DFT results

- Ta5Mo intermetallic (P-3m1, trigonal): SevenNet-0 (machine-learned potential) average volume per atom 17.8 Å³ per atom
- titanium gallium nitride Ti3GaN2 (P63/mmc, hexagonal): PBEsol+DMFT largest long-lived d-shell local moment in the paramagnetic state 0.118 μ_B, max. d-shell μ_inst 1.529 μ_B, mass enhancement m*/m 1.196
- Sc2SbSe (P4/mmm, tetragonal), in the Sc2AsSe lattice: r2SCAN calculated bandgap energy 0.00 eV
- TaMoZn4 intermetallic (F-43m, cubic): r2SCAN average volume per atom 14.1 Å³ per atom
- GaCu3 (Pm-3m): HSE06 ΔHf -0.12 eV atom⁻¹
- Ti2Cu2InGa intermetallic (P-6m2, hexagonal), in the Ti2Pd2InGa lattice: r2SCAN N(E) within ~0.2 eV of EF 0.814 states/eV per atom, orientationally averaged unscreened plasma frequency 3.940 eV, bare in-plane plasma frequency ωp,ab 2.316 eV, unscreened plasma frequency along c 5.987 eV, mean ρ0 × λ over crystal directions 11.44 10⁻¹⁶ Ω m², basal-plane ρλ 29.74 10⁻¹⁶ Ω m²
- RhPtZnGa intermetallic (Pmmm, orthorhombic): PBEsol polycrystalline P-wave velocity 4.840 km s⁻¹, polycrystalline transverse sound velocity 2.394 km s⁻¹, Debye temperature from elastic constants 334.2 K
- cubic indium mononitride, at 5 gigapascals: LDA (remark: without LO-TO splitting) ω_max(Γ) 493 1/cm [experimental value: InN (F-43m): highest zone-centre phonon = 457 cm⁻¹ (film, Raman scattering)]
- Al3ZnIn2 intermetallic (P4/mmm, tetragonal): PBEsol average volume per atom 19.2 Å³ per atom
- Cu4SiGeS6 (Cm): PET-OMat-S (machine-learned potential) lowest Γ-point phonon frequency excluding acoustic modes (imaginary reported as negative) 60.34 1/cm
- aluminum orthotantalate (AlTaO4) (Cmmm, orthorhombic): r2SCAN average volume per atom 10.3 Å³ per atom [experimental value: AlTaO4 (C2/m): volume = 11.73 Å³/atom (diffraction)]
- K2Al2Se3Te (C2, monoclinic): PBEsol bulk modulus 25 GPa
- ordered NbSe0.75S0.25 (P-6m2, hexagonal), at 10 gigapascals: vdW-DF-cx (remark: doubtful: the average over energy may be far from the value at the Fermi level itself, and can even change the other way) N(E) within ~0.2 eV of EF 0.512 states/eV per atom
- Y2CN2O2 (P63/mmc, hexagonal), +0.75% strain applied along the [0001] axis: PBEsol (remark: without LO-TO splitting) ω_max(Γ) 2198 1/cm
- Hf3N (P6322): HSEsol C33 335.2 GPa, C44 91.58 GPa, ν_VRH 0.271, polycrystalline P-wave velocity 4.706 km s⁻¹, polycrystalline transverse sound velocity 2.637 km s⁻¹, Debye temperature from elastic constants 339.3 K
- BiSO (I4/mmm, tetragonal): LDA calculated bandgap energy 0.18 eV